[HSE06@PBE] LaNbO4 in I41/a: calculated widest gap near the Fermi level = 6.205 eV, calculated gap between filled and empty levels = 6.205 eV [expt.: LaNbO4 (monoclinic fergusonite, C2/c): band gap = 4.35 eV (powder, UV-vis diffuse reflectance)]
[revTPSS] C₃O₈Sn in C2, Ga substitutional on C (GaC) (site 1 of 2), 1 in 6: calculated widest gap near the Fermi level = 1.820 eV, calculated gap between filled and empty levels = 0.509 eV